InGaAlSb3 (P3m1) by HSE06 → computed widest gap near the Fermi level 0.559 eV, computed gap between filled and empty levels 0.559 eV
orthorhombic Ca₆Pd₅Ag (No. 65), (010) surface, film thickness 22.3 Å by LDA → work function 2.49 eV
Mn3Fe2Co2 (R3m), (11-20) surface, 6.0 Å film by r2SCAN → magnetic moment 2.66 μB per atom
triclinic copper tungstate, point defect Nb_W, substituted fraction x = 1/4 by r2SCAN+rVV10 (remark: not the ground state) → net spin moment of the cell 3 μB, largest spin moment on one atom 0.691 μB
rhombohedral CsRb₂Ag₃As₂ (No. 166), point defect Rb_Cs (q = 0), 32-atom cell, μ_i = μ_i(pure element) by PET-OMat-S (machine-learned potential) → formation energy 0.14 eV
tetragonal Nb₃Ir₄Zn (No. 123), (110) surface, film thickness 8.1 Å by r2SCAN → work function 4.60 eV
trigonal dititanium nitride (Ti₂N) (No. 162) by r2SCAN+D3(BJ) → formation energy -1.45 eV per atom; vs observed: Ti2N (P42/mnm): formation enthalpy -397.4 kJ/mol (handbook value quoted as experimental)
rhombohedral RhCo₂Al₄ (No. 166), point defect Va_Rh (q = 0), supercell size: 28 atoms by r2SCAN+rVV10 → density of states within about 0.4 eV of the Fermi level 0.601 states/eV per atom